[r2SCAN meta-GGA] tetragonal TiAu2 (I4/mmm), NSP calculation: volume = 16.8 Å³ per atom [observed: TiAu2 (I4/mmm): volume = 16.74 Å³/atom (diffraction)]